DFT results

Calculations on BiScO3 (R3c) with r²SCAN yield a formation enthalpy of -2.58 eV/atom. Calculations on AlGaMgO4 (#74) (-1% biaxial strain in the (001) plane) with PBE yield a maximum first-shell Al–neighbour separation r_max of 1.946 Å and a (001) out-of-plane strain of 1.143 %. Calculations on Al2GaInO6 (#146) (+2.4% biaxial strain in the (0001) plane, other dimensions held) with PBE yield a theoretical lowest direct band-gap energy E_dir of 2.674 eV. In the lab, PtAs2 (Pa-3) shows a Debye temperature of 325 K (approximate). With PBE, we obtain for platinum diarsenide (PtAs2) (#58) a Θ_D (elastic) of 326.2 K. Experiment gives unstrained CoF2 (P42/mnm) an ordered moment of 2.57 μB (for Co, at a low temperature). Calculations on rutile-type cobalt(II) fluoride (-3% biaxial strain in the (001) plane) with PBE+U yield a maximum local spin moment of 2.681 μB. With PBE+D3(BJ), we obtain for alpha-quartz silica (-2% biaxial strain in the (0001) plane) an elastic strain energy of 3.220 meV/atom and a mean biaxial stress (tension positive) of -1.953 GPa. Calculations on Sc3BN4 (Pm) (at 3 GPa) with optB86b-vdW yield a theoretical E_g of 0.75 eV. With PBEsol, we obtain for NbTaAg2O6 (#225) (remark: without LO-TO splitting) a maximum zone-center phonon frequency (no LO-TO splitting) of 944 cm⁻¹. Calculations on cubic scandium dodecaboride (-2.25% biaxial strain in the (110) plane, other dimensions held) with LDA yield a density of states within about 0.4 eV of the Fermi energy of 0.077 states/eV per atom. With revTPSS, we obtain for Mo2TiHfCN3 (#156) (+3.6% uniaxial strain along [1-100]) a V/N of 10.7 Å³/atom. Calculations on Fe3Mn (#123) with PBEsol yield a cell parameter a of 2.766 Å, a c lattice constant of 5.620 Å, a mass density of 8.591 g/cc and an average nearest-neighbor distance of 2.406 Å. Calculations on B2 MoW (#221) (+1.5% biaxial strain in the (001) plane, other dimensions held) with PBE yield a density of states within about 0.2 eV of the Fermi energy of 0.534 states/eV per atom, an elastic strain energy of 12.99 meV/atom and a mean biaxial stress (tension positive) of 9.370 GPa. Calculations on orthorhombic CsPbBr3 (Pnma) with PBE yield a formation enthalpy of -1.41 eV/atom. Calculations on Sn2SSe (#166) (on the lattice of Pb2SSe) with r2SCAN+rVV10 (remark: without LO-TO splitting) yield a maximum zone-center phonon frequency (no LO-TO splitting) of 167 cm⁻¹. With PBE, we obtain for NiPtSi2 (#26) (+1% uniaxial strain along [010]) a density of states at the Fermi energy of 0.266 states/eV per atom, an elastic strain energy of 0.737 meV/atom and a longitudinal stress in uniaxial tension (+) or compression (−) of 1.616 GPa. With rev-vdW-DF2, we obtain for PbSnSe2 (P4mm) a mass density of 7.180 g/cc, an average nearest-neighbor distance of 2.920 Å, a cell parameter a of 5.233 Å and an average nearest-neighbor distance at the 4-coordinate Se site of 2.947 Å.